Calculated properties

With HISS, we obtain for WOF₄ (C2/c) (on the lattice of ReOF4) a calculated direct gap Eg,dir of 7.060 eV. Calculations on P8S9 (R-3m) with r²SCAN+D3(BJ) yield a ρ of 2.879 g/cm3, a mean nearest-neighbour distance of 2.380 Å, a unit-cell parameter a of 3.406 Å, a length of lattice vector c of 92.35 Å and an avg. 1NN shell distance (P site) of 2.419 Å. Calculations on chalcopyrite ZnSnN₂ (I4̄2d) with DFT-r2SCAN yield a unit-cell parameter a of 4.751 Å, a length of lattice vector c of 9.584 Å, a ρ of 6.513 g/cm3 and a mean nearest-neighbour distance of 2.059 Å. With DFT-r2SCAN, we obtain for BaYSi₄ (P6/mmm) an electronic DOS in a window of about ±0.4 eV centered on the Fermi energy of 0.446 states/eV per atom. Calculations on CrRhF₆ (P3̄1c) (on the lattice of CuRhF6) with DFT-PBEsol yield a calculated bandgap energy of 0.68 eV. Measurements on unstrained CaAl2S4 (Fddd) find a band gap of 4.63 eV (single crystal, 300 K, optical energy gap). Calculations on CaAl₂S₄ (I422) (-1.6% uniaxial strain along [100]) with evGW0@r²SCAN yield a calculated bandgap energy of 5.34 eV. With PET-OMAD-S (machine-learned potential), we obtain for Pb2S3 (C2/c) a volume per atom of 24.6 Å³/atom. With DFT-r2SCAN, we obtain for RbCuCaS₂ (Cmme) an enthalpy of formation of -1.37 eV/atom.